Computed values

orthorhombic La(CO3)(OH) (space group P2_12_12_1) by r2SCAN+rVV10 -> density 4.55 g/cm³, energy above competing phases -40 meV/atom, cohesive energy 6.07 eV/atom
ReTc3 (space group P-6m2) by r2SCAN -> volume 14.3 Å³ per atom
Zn2I3Cl (space group P2221) by r2SCAN+rVV10 -> volume 34.0 Å³ per atom
YbHfO3 (space group Pnma) by r2SCAN -> volume 12.7 Å³ per atom
La3Ir2HgC2 (space group Pmmm) by r2SCAN+rVV10 -> net moment 0.00 μB per atom
LaScBe4C4 (space group P4/mmm) by r2SCAN -> net moment 0.00 μB per atom
ZnGeAsP (space group Pmc21) by HSE06 -> energy of formation -0.24 eV per atom
ZrGeSb (space group P4/nmm) by r2SCAN+rVV10 -> net moment 0.00 μB per atom
DyB3O6 (space group C2) by r2SCAN -> energy of formation -2.94 eV per atom
Y3P (space group Pnma) by r2SCAN -> net moment 0.00 μB per atom
Li7F (space group R-3m) by r2SCAN+rVV10, from the Fermi surface -> mean plasma frequency 5.44 eV
Cu3SbS4 (space group P-43m) by HSE06 -> net moment 0.00 μB per atom
BaMgH4 (space group Cmcm) by the Bethe-Salpeter equation (on r2SCAN's bands) -> binding energy of the lowest singlet exciton by the Bethe-Salpeter equation 0.405 eV
PdGe2Se4 (space group P2/m) by derived from perturbation theory for the dielectric response (r2SCAN) -> birefringence within the layers 0.368
NdTiNbO6 (space group P2_1/c) by r2SCAN -> electronic permittivity 5.36, lowest optical vibration at Γ 68 cm⁻¹, highest vibration at Γ, with the longitudinal shift 862 cm⁻¹, mean frequency of the polar vibrations 144 cm⁻¹
Th2PaPt4 (space group P-1) by r2SCAN -> spin polarisation of the current, negative for the minority spin 0.0 %, lowest plasma frequency of any direction 1.93 eV, highest plasma frequency of any direction 2.78 eV, resistivity times mean free path 25.3 10⁻¹⁶ Ω m², resistivity times mean free path, along the best axis 18.2 10⁻¹⁶ Ω m², resistivity times mean free path, along the worst axis 33.2 10⁻¹⁶ Ω m²
Nb4Re3Ge (space group Im-3m) by r2SCAN -> volume 16.3 Å³ per atom
Pt4SiBi2 (space group P4/nmm) by r2SCAN+rVV10 -> net moment 0.00 μB per atom
AgHgNO3 (space group P2_1/m) by HSE06+D3 -> calculated least direct gap 2.56 eV, density 6.35 g/cm³, energy above competing phases 117 meV/atom
U2Hf (space group P6/mmm) by time-dependent LDA -> main peak of electron energy loss by TDDFT 15.8 eV
NaZnInCl4 (space group Pnma) by r2SCAN+rVV10 -> density 3.17 g/cm³, energy above competing phases 37 meV/atom, cohesive energy 3.01 eV/atom
FeNi2P2 (space group P3m1) by r2SCAN -> net moment 0.00 μB per atom
RaZnAsF (space group P4/nmm) by r2SCAN+rVV10 -> volume 22.3 Å³ per atom
BaPtSn2Bi (space group I4mm) by LDA -> density 9.56 g/cm³, states at Fermi level 0.22 per eV per atom
TiNb2 (space group I4/mmm) by r2SCAN -> energy of formation 0.06 eV per atom
TmNi2Sn (space group Fm-3m) by r2SCAN, quasi-harmonic to first order -> mean linear thermal expansion at 300 K by r2SCAN 16.8 10⁻⁶/K, mean linear thermal expansion from 300 to 1000 K by r2SCAN 17.2 10⁻⁶/K, mean Grüneisen parameter at 300 K by r2SCAN 2.53, thermal pressure coefficient at 300 K by r2SCAN 6.41 MPa/K
SbTeI (space group C2/m) by r2SCAN+D4 with independent particles and r2SCAN+D4's gap -> electronic permittivity by independent particles 12.28, spread of the onset of absorption between polarisations 0.16 eV
YCd3 (space group Fm-3m) by PBEsol -> volume 21.9 Å³ per atom [observed: volume = 25.45 Å³/atom (diffraction)]
Zr2RhH2 (space group I4/mmm) by r2SCAN -> energy of formation -0.67 eV per atom
CaMn2AsP (space group P2_1/m) by r2SCAN+rVV10 -> volume 20.2 Å³ per atom
Cr4AlGeC2 (space group P-6m2) by r2SCAN -> largest atomic moment 1.46 μB, magnetisation 0.00 T, size of the spin polarisation at Fermi level 0.0 %, lead of parallel spins over the best other order -53 meV per magnetic atom
KAuF6 (space group R-3) by r2SCAN+rVV10 -> volume 13.9 Å³ per atom [observed: KAuF6 (R-3m): volume = 14.83 Å³/atom (diffraction)]